First-principles data

Task: estimate the PET-OMat-S (machine-learned potential) result for AuZn5 intermetallic [P-62m].
Answer: elastic constant C44 33.46 GPa, Poisson's ratio (Hill average) 0.363, longitudinal speed of sound in a polycrystal 3.342 km/s, transverse speed of sound in a polycrystal 1.552 km/s and elastic Debye temperature 209.7 K

Task: estimate the DFT (PBEsol) result for ordered Ca3As1.5P0.5 [Cm].
Answer: density 3.076 g/cm³, mean distance to the nearest neighbour 2.900 Å, lattice constant a 15.80 Å, lattice constant b 4.794 Å, lattice constant c 8.313 Å and β of the conventional cell 121.7 °

Q: What does MACE-MPA-0 (machine-learned potential) give for barium zirconium oxide [I4/mcm]?
A: The volume is 15.4 Å³ per atom.
In the lab, BaZrO3 (Pm-3m) shows a volume of 14.73 Å³/atom (diffraction).

Task: estimate the MACE-MPA-0+D3(BJ) (machine-learned potential) result for KLiTeBr4Cl2 [C2].
Answer: shear modulus (Hill average) 5.85 GPa, Young's modulus (Hill average) 15.65 GPa, Poisson's ratio (Hill average) 0.339, longitudinal speed of sound in a polycrystal 2.688 km/s, transverse speed of sound in a polycrystal 1.328 km/s and elastic Debye temperature 140.7 K

Task: estimate the MACE-MPA-0 (machine-learned potential) result for Mn7Ni [I4/mmm] (remark: not the ground state; without LO-TO splitting).
Answer: highest zone-center phonon 230 cm⁻¹

Task: estimate the GW (G0W0@PBEsol) result for Sr4MgZnSb4 (strontium magnesium zinc antimonide) [Cm] (+0.75% biaxial strain parallel to (001)).
Answer: theoretical band gap 1.17 eV

Task: estimate the TM result for MoFe4Au intermetallic [F-43m] (+2% biaxial strain parallel to (001)) (remark: doubtful).
Answer: theoretical band gap 0.00 eV

Q: What does r2SCAN meta-GGA give for cobalt monoselenide [Fm-3m]?
A: The density of states within about 0.4 eV of the Fermi level is 0.966 states/eV per atom and the highest zone-centre vibration of the computed cell is 186.8 cm⁻¹.